DFT results

NpSc2Tl2S6 in C2/m by r2SCAN+rVV10 => calculated E_g 1.33 eV
VFeO3 in P21/c by hybrid DFT (HSE06) => calculated E_g 1.96 eV
ZnAgK2Br5 in Cmc21 by hybrid DFT (HSE06) => calculated E_g 3.39 eV
RuBi2O5 in P21/c by DFT (r2SCAN) => calculated E_g 0.29 eV
NiRhS4 in P21/c by hybrid DFT (HSE06) => calculated E_g 0.38 eV
Cr5FrS8 in C2/m by DFT (r2SCAN) => calculated E_g 1.30 eV
Cd2Cs3Br7 in I4/mmm by hybrid DFT (HSE06) => calculated E_g 2.73 eV
SrP2 in P21/c by hybrid DFT (HSE06) => calculated E_g 1.44 eV [lab value: band gap = 1.3 eV (UV-vis spectroscopy)]
Zr4In2CP in P-3m1 by DFT (r2SCAN) => calculated E_g 0.00 eV
Sn2AgNaBr6 in R3 by r2SCAN+rVV10 => calculated E_g 2.63 eV
Na7PaS6 in R3 by hybrid DFT (HSE06) => calculated E_g 3.35 eV
MnAt2O6 in P21 by hybrid DFT (HSE06) => calculated E_g 2.65 eV
YSe2 in Immm by hybrid DFT (HSE06) => calculated E_g 0.90 eV
Cu3Pd4Si in I4/mmm by DFT (r2SCAN) => calculated E_g 0.00 eV
CeRhAl in Pnma by DFT (r2SCAN) => calculated E_g 0.00 eV
ZrFePt2 in I4/mmm by DFT (r2SCAN) => calculated E_g 0.00 eV
In2Ag2SiSe6 in Cc by hybrid DFT (HSE06) => calculated E_g 1.42 eV [lab value: band gap = 1.76 eV (100 K, optical absorption edge)]
Bi2GaIn3 in Pmc21 by r2SCAN+rVV10 => calculated E_g 0.00 eV
Mn4P3 in C2/m by DFT (r2SCAN) => calculated E_g 0.00 eV
sodium zinc fluoride in Pnma by hybrid DFT (HSE06) => calculated E_g 6.39 eV
Ti2RhPdAl2 in P-6m2 by DFT (r2SCAN) => calculated E_g 0.00 eV
PZT 50/50 in Cc by hybrid DFT (HSE06) => calculated E_g 3.84 eV
calcium sulfite hemihydrate (Ca2(SO3)2·H2O) by hybrid DFT (HSE06) => calculated E_g 6.76 eV
tetraindium tritelluride in Pnnm by hybrid DFT (HSE06) => calculated E_g 0.48 eV [lab value: band gap = 0.48 eV]